Simulation summary

| Formula | Symmetry | System | Method | Remark | Result | observed |
|---|---|---|---|---|---|---|
| SnGe3SeTe3 | Pm | -1% biaxial strain in the (001) plane | r2SCAN+rVV10 | - | longest distance from Ge to its first shell of neighbours 2.799 Å; strain normal to the (001) plane 0.401 % | - |
| RhPt2Sn | P4/mmm | -1.2% uniaxial strain along [110] | PET-OMat-S (machine-learned potential) | - | volume 16.2 Å³ per atom | - |
| inverse perovskite OSnSr3 | - | - | LDA | - | lowest optical phonon at the zone centre (negative if imaginary) 85.24 cm⁻¹ | - |
| orthorhombic scandium aluminum nitride ScAl3N4 | No. 38 | P = 10 GPa | PET-MAD-S 1.6 (machine-learned potential) | - | mean lattice thermal conductivity at 300 K 102.5 W/(m K); mean lattice thermal conductivity at 300 K with a single isotope of each element 102.6 W/(m K) | - |
| InGaSb2 | P4/nmm | - | PET-OMAD-S (machine-learned potential) | doubtful: the cell is unstable against strain in DFT | elastic constant C44 13.07 GPa; Poisson's ratio (Hill average) 0.345; longitudinal speed of sound in a polycrystal 3.098 km/s; transverse speed of sound in a polycrystal 1.508 km/s; elastic Debye temperature 172.2 K | - |
| rhombohedral elemental bismuth | No. 166 | -1.5% [1-100] uniaxial strain | PBEsol | - | volume 34.3 Å³ per atom | unstrained Bi (R-3m): volume 34.99 Å³/atom (4 K, diffraction) |
| InGaAl4N6 | Cm | - | PBEsol | - | volume 11.4 Å³ per atom | - |
| rhombohedral LaLuMgO6Si | No. 146 | - | PBEsol | - | lowest optical phonon at the zone centre (negative if imaginary) 113.5 cm⁻¹; mean electronic relative permittivity 4.411; long-wavelength refractive index (mean over directions) 2.100; birefringence (extraordinary less ordinary index) -0.032 | - |
| tetragonal zirconium molybdenum silicide Zr5MoSi4 | No. 83 | - | r2SCAN+SOC | - | volume 17.9 Å³ per atom | - |
| monoclinic GeNa2S3TeZn | No. 8 | - | r2SCAN | - | electron effective mass 0.27 electron masses | - |
| orthorhombic intermetallic Ni4MnCu3 | No. 42 | - | LDA | doubtful: it includes the strain energy of another functional's geometry | formation energy 0.08 eV per atom | - |
| hexagonal tin lead silicide Sn2PbSi | No. 187 | - | HSE06 | - | calculated band gap 0.00 eV | - |
| monoclinic B4N3P | No. 8 | - | PET-MAD-S 1.6 (machine-learned potential) | - | volume 7.3 Å³ per atom | - |
| monoclinic Br4Cs2F2GeSn | No. 6 | - | r2SCANh+SOC | - | calculated band gap 3.60 eV | - |
| SrNbNO2 | P4mm | - | QSGW | - | calculated smallest direct gap 4.158 eV | SrNbNO2 (perovskite, I4/mcm): band gap 1.8 eV (powder, UV-vis diffuse reflectance spectroscopy) |
| 2H-stannic sulfide | - | - | r2SCAN+D3(BJ) | - | mean lattice thermal conductivity at 300 K 11.66 W/(m K); lattice thermal conductivity across the c axis at 300 K 16.35 W/(m K); mean lattice thermal conductivity at 300 K with a single isotope of each element 11.92 W/(m K) | SnS2 (P-3m1): thermal conductivity 3.45 W/(m K) (nanostructure, 16 nm, in the basal plane, 295 K, microfabricated thermoelectric measurement platform) |
| RuB2-type osmium diboride | - | - | PET-OMat-S (machine-learned potential) | - | volume 9.3 Å³ per atom | volume 9.18 Å³/atom (diffraction) |
| tetragonal BiIn2Ni4SbTi4 | No. 82 | - | HSEsol | - | calculated smallest direct gap 0.576 eV | - |
| rhombohedral Al3AsIn2Sb4 | No. 160 | - | r2SCAN | - | formation energy -0.28 eV per atom | - |
| tetragonal intermetallic Y4AgZn | No. 123 | - | LDA | - | volume 24.5 Å³ per atom | - |
| rhombohedral C4GeSi3Sn2 | No. 160 | P = 4.5 GPa | r2SCAN | without LO-TO splitting | highest zone-center phonon 837 cm⁻¹ | - |
| tetragonal intermetallic YRh2Sn | No. 139 | - | HSE06 | - | elastic constant C13 122.9 GPa; elastic constant C33 210.3 GPa; elastic constant C44 70.57 GPa; Poisson's ratio (Hill average) 0.314; longitudinal speed of sound in a polycrystal 4.957 km/s; transverse speed of sound in a polycrystal 2.580 km/s | - |
| tetragonal yttrium gallium oxide Y4Ga2O | No. 139 | - | LDA | - | volume 21.6 Å³ per atom | - |
| Ba3SrCa2F6 | C2/m | - | HSE06 | - | calculated band gap 0.00 eV | - |